DFT results

| crystal | space group | functional | result | experimental value |
|---|---|---|---|---|
| Al2SbP | I-42d | HSE06 | calculated least direct gap 1.80 eV; calculated band gap with spin-orbit coupling 1.71 eV; density 3.50 g/cm³; energy above competing phases 39 meV/atom | - |
| BaAg2Te2 | Pnma | HSE06+D3 | calculated least direct gap 1.57 eV; density 7.14 g/cm³; energy above competing phases -21 meV/atom | - |
| BaBe3O4 | P-62c | HSE06 | calculated least direct gap 6.00 eV; calculated band gap with spin-orbit coupling 5.89 eV; density 4.42 g/cm³; energy above competing phases 9 meV/atom | - |
| Sr3(BO3)As | P63/mmc | HSE06 | calculated least direct gap 2.96 eV | - |
| InGeSe | R-3m | HSE06 | calculated least direct gap 0.75 eV | - |
| CuGaTeS | Cc | HSE06 | calculated least direct gap 1.63 eV | - |
| hexagonal delafossite AgFeO2 | - | r²SCAN+U | calculated least direct gap 1.69 eV | AgFeO2 (3-layer polytype, R-3m): optical gap = 1.82 eV (powder, diffuse reflectance) |
| As16S17 | P2 | HSE06 | calculated least direct gap 2.31 eV | - |
| tetragonal Ba2YTaO6 | - | HSE06 | calculated least direct gap 5.08 eV | Ba2YTaO6 (Fm-3m): band gap = 4.6 eV (powder, diffuse reflectance) |
| MgCdTeSe | R3m | HSE06 | calculated least direct gap 1.83 eV; calculated band gap with spin-orbit coupling 1.53 eV | - |
| Rb2HfO3 | Pnma | HSE06 | calculated least direct gap 5.05 eV | - |
| K2CuAs | Cmcm | HSE06 | calculated least direct gap 2.02 eV | - |